CH7N7O4 (Pc): theory against experiment

### Volume
| source | value | notes |
|---|---|---|
| PET-OMAD-S+D3(BJ) (machine-learned potential) | 8.87 Å³/atom | calculated |
| PET-OMat-S+D3(BJ) (machine-learned potential) | 9.204 Å³/atom | calculated |
| SCAN+rVV10 | 8.594 Å³/atom | calculated |
| LDA | 8.329 Å³/atom | calculated |
| rVV10 | 9.049 Å³/atom | calculated |
| r2SCAN+D3(BJ) | 8.932 Å³/atom | calculated |
| r2SCAN+rVV10 | 8.78 Å³/atom | calculated |
| r2SCAN+D3(BJ)-ATM | 9.005 Å³/atom | calculated |
| r2SCAN+D4 | 8.978 Å³/atom | calculated |
| HSE06+D3 | 9.145 Å³/atom | calculated |
| HSE06+D3(BJ) | 9.341 Å³/atom | calculated |
| measured | 9.59 Å³/atom | 293 K, diffraction |